Simulation summary

[HSE06] ordered In0.5Al0.5Te [Cm]: theoretical E_g = 1.00 eV
[PET-MAD-S 1.6 (machine-learned potential)] Zr2WGe2 [P4/mbm] (remark: without LO-TO splitting): highest-frequency Γ mode without LO–TO splitting = 281 cm-1
[PBEsol] Nb3W2Mo3 [Immm], -1% biaxial strain parallel to (001): V/N = 16.0 Å3/atom
[PET-OMAD-S (machine-learned potential)] Ba4AlInSn2Bi2 [Pm]: formation energy = -0.66 eV per atom
[PET-MAD-S 1.6 (machine-learned potential)] InGa4N2As3 [R3m], -1.2% [11-20] uniaxial strain: V/N = 18.8 Å3/atom
[PBEsol] Au3Ge [I4/mmm]: density of states within about 0.2 eV of the Fermi energy = 0.267 states/eV per atom, average electron speed at the Fermi level = 8.691 10⁵ m/s, VRH shear modulus G = 17.05 GPa, Young's modulus (Voigt–Reuss–Hill average) = 49.18 GPa, energy relative to the Pmmn phase = 9.87 meV atom⁻¹, Voigt-Reuss-Hill Poisson ratio ν_VRH = 0.442
[PBEsol] NaBa2O6Cl [Fm-3m]: electron band mass = 0.51 m_e
[PBEsol] TiRu [Imma]: density of states within about 0.2 eV of the Fermi energy = 0.761 states/eV per atom, average electron speed at the Fermi level = 4.069 10⁵ m/s
[OFR2] Ag3CuIn2 [Amm2]: density of states within about 0.2 eV of the Fermi energy = 0.264 states/eV per atom
[r²SCAN] Mg2Ir2Ga3 [C2/m], +1.2% biaxial strain parallel to (001) (remark: doubtful): elastic strain energy = 1.992 meV atom⁻¹
[PBEsol] Cu2TlAlSe4 [Aem2]: density of states within about 0.4 eV of the Fermi energy = 0.181 states/eV per atom, E − E(I-42m ordering) = 27.41 meV atom⁻¹
[r²SCAN] CdHfN2 [I41/amd]: formation energy = -0.97 eV per atom
[LDA+SOC] TiFe2Al [P4/mmm]: magnetic moment per atom = 0.08 μB/atom; vs measured: TiFe2Al (phase not stated): saturation moment per atom 0.0275 μB (4.2 K)
[TM] Ta2Sn2S7Se [P3m1] (remark: doubtful: it includes the strain energy of another functional's geometry): formation energy = -0.77 eV per atom
[r²SCAN] Na3ScF6 [Fm-3m]: formation energy = -3.42 eV per atom
[PBEsol] alpha-UH2O4, +3% (100) biaxial strain, out-of-plane dimension fixed (remark: without LO-TO splitting): highest-frequency Γ mode without LO–TO splitting = 3352 cm-1
[r²SCAN] LuOF [R-3m]: V/N = 12.4 Å3/atom
[PBEsol] chalcopyrite CdSiP2: V/N = 20.9 Å3/atom
[r²SCAN] Cs3TaSe3Te [Cmc21], at the lattice parameters of Rb3TaSe3Te: theoretical smallest valence-to-conduction band gap at the same k-point = 2.355 eV
[OFR2] TaRuCoGa [F-43m], +1% biaxial strain in the (111) plane: V/N = 13.9 Å3/atom
[r²SCAN] KAgCl3 [R-3c], +0.8% biaxial strain parallel to (0001): V/N = 25.7 Å3/atom
[rVV10] C16H4I4N4 [P-1], at p = 1.5 GPa: V/N = 13.8 Å3/atom
[vdW-DF-cx] ScCr4C4 [I4/m]: density of states within about 0.2 eV of the Fermi energy = 0.776 states/eV per atom
[PBEsol] MnAuSe4 [P2/m], ↑↑↓ spin order: magnetic moment per atom = 0.11 μB/atom
[PET-OMat-S (machine-learned potential)] AgAl2AsSe2 [I-4m2]: lowest zone-center optical phonon frequency (negative if imaginary) = 44.88 cm-1
[HSE06+D3] α-CO [P213] (remark: doubtful: two programs disagree under rev-vdW-DF2): shortest bond length from O to its first coordination sphere = 1.131 Å, d_max from O to its first coordination shell = 1.131 Å
[MACE-MPA-0+D3(BJ) (machine-learned potential)] C5H4N2O2 [P21/m]: formation energy = -0.43 eV per atom
[TASK] Li3MoO3H3 [R3] (remark: doubtful): harmonic mean of the directional hole effective masses = 3.186 m_e
[evGW0@r2SCAN] Si5Ge4Sn [Imm2], at 6 GPa: theoretical smallest valence-to-conduction band gap at the same k-point = 0.479 eV
[WC] Y3Ni2MnAl3 [P-62m], parallel magnetic moments: V/N = 18.1 Å3/atom
[PBEsol+D3] orthorhombic SiS2 [Ibam], -4.5% biaxial strain parallel to (010) (remark: doubtful: it relaxed to a cell whose proportions differ from the given one's by over 8%): V/N = 21.9 Å3/atom; vs measured: unstrained SiS2 (Ibam): volume 24.96 Å³/atom (diffraction)
[r2SCAN-L] Cd2MnPN4 [Fmm2]: magnetic moment per atom = 0.00 μB/atom